First-principles data

compound, symmetry, method, result, measured
trigonal Pa2PI2, P-3m1, r2SCAN+rVV10, net magnetization 0.084 T; spin polarization of the density of states at the Fermi level -32 %, -
SrLaMnRuO6, Pc, r2SCAN+U, net magnetization 0.18 T, -
monoclinic Ni4Pd5Pt2, C2/m, r2SCAN, net magnetization 0.47 T; spin polarization of the density of states at the Fermi level -69 %, -
tetragonal WCr3, P4/mmm, r2SCAN, net magnetization 0.024 T; spin polarization of the density of states at the Fermi level -4 %, -
cubic MoCo4Pt, F-43m, r2SCAN, net magnetization 1.00 T; spin polarization of the density of states at the Fermi level -52 %, -
tetragonal Cr2MnAl, P4mm, r2SCAN, net magnetization 0.66 T; spin polarization of the density of states at the Fermi level -53 %, -
tetragonal La5Zn2Ga, I4/mcm, r2SCAN, net magnetization 0.060 T; spin polarization of the density of states at the Fermi level -1 %, -
rhombohedral K4CaPu3O8, R-3m, r2SCAN+U, net magnetization 0.60 T; spin polarization of the density of states at the Fermi level 100 %, -
orthorhombic Y2InN, Cmcm, r2SCAN, net magnetization 0.086 T; spin polarization of the density of states at the Fermi level -4 %, -
MnAuI6, C2/m, r2SCAN+U+rVV10, net magnetization 0.15 T; spin polarization of the density of states at the Fermi level 77 %, -
Ba2SrMg, P4/mmm, r2SCAN, net magnetization 0.022 T; spin polarization of the density of states at the Fermi level -15 %, -
Hf3Co4As4, Pm, r2SCAN, net magnetization 0.24 T; spin polarization of the density of states at the Fermi level -54 %, -
Cu2Ti3W(PO4)6, P1, r2SCAN+U, net magnetization 0.050 T, -
trigonal TlMnTeO6, P312, r2SCAN, net magnetization 0.23 T; spin polarization of the density of states at the Fermi level 11 %, -
CaCo5Zn7, Imm2, r2SCAN, net magnetization 0.45 T; spin polarization of the density of states at the Fermi level 38 %, -
tetragonal Fe2NiSi, I4/mmm, r2SCAN, net magnetization 1.34 T; spin polarization of the density of states at the Fermi level -6 %, "Fe2NiSi (inverse Heusler, Hg2CuTi type, F-43m): saturation moment per atom = 1.025 μB (SQUID magnetometry)"
monoclinic FeNiPt, Cc, r2SCAN, net magnetization 1.26 T; spin polarization of the density of states at the Fermi level -57 %, -
triclinic Mn12O17F7, P1, r2SCAN+U, net magnetization 1.37 T; spin polarization of the density of states at the Fermi level 100 %, -
monoclinic K3Ag2PuBr9, C2/m, r2SCAN+U, net magnetization 0.093 T; spin polarization of the density of states at the Fermi level 81 %, -
monoclinic CsCuPuCl6, C2, r2SCAN+rVV10, net magnetization 0.16 T; spin polarization of the density of states at the Fermi level 100 %, -
cubic MnNiZn2, Fm-3m, r2SCAN, net magnetization 0.87 T; spin polarization of the density of states at the Fermi level 3 %, -
triclinic Ag5PtCl12, P-1, r2SCAN+rVV10, net magnetization 0.085 T, -
tetragonal BaCa2MgPt, P4/mmm, r2SCAN, net magnetization 0.051 T; spin polarization of the density of states at the Fermi level 19 %, -
tetragonal Ba3Lu2O7, I4/mmm, r2SCAN, net magnetization 0.12 T; spin polarization of the density of states at the Fermi level -90 %, -